DFT results

- InNiSb (space group F-43m, No. 216): hybrid DFT (HSE06) V/N 19.8 Å^3/atom
- monoclinic CBr4 (space group C2/c, No. 15), 8 GPa: r2SCAN+D3(BJ) V/N 21.7 Å^3/atom; vs experimental value: CBr4 (C2/c) at ambient pressure: volume 31.88 Å³/atom (diffraction)
- Mg3AlB8 (space group P6/mmm, No. 191): PET-MAD-S 1.6 (machine-learned potential) V/N 9.1 Å^3/atom
- InCuS2 (space group R-3m, No. 166): DFT (PBEsol) V/N 22.4 Å^3/atom; vs experimental value: InCuS2 (I-42d): volume 21.20 Å³/atom (diffraction)
- SbAlO3 (space group R3m, No. 160): vdW-DF3-opt1 V/N 11.3 Å^3/atom
- Fe2Pd3Au (space group P4/mmm), spins alternating (110) planes: DFT (PBEsol) V/N 14.1 Å^3/atom
- TaPt6Sn (space group P4/mmm, No. 123): hybrid DFT (HSE06) V/N 15.9 Å^3/atom
- Hg3Zn2S5 (space group I-4m2, No. 119), -0.5% [001] uniaxial strain: DFT (PBEsol) V/N 22.8 Å^3/atom
- Hf3Co4Al (space group R-3m, No. 166): DFT (PBEsol) V/N 14.3 Å^3/atom
- Al3Sc2In2N7 (space group I4/mmm), -1.5% biaxial strain in the (001) plane: DFT (PBEsol) V/N 10.4 Å^3/atom
- Li2HPS4 (space group P1, No. 1), -1% [100] uniaxial strain: PET-MAD-S 1.6+D3(BJ) (machine-learned potential) V/N 18.2 Å^3/atom
- Ti4In2Sn5Ge (space group Cm, No. 8): PET-OMat-S (machine-learned potential) V/N 20.8 Å^3/atom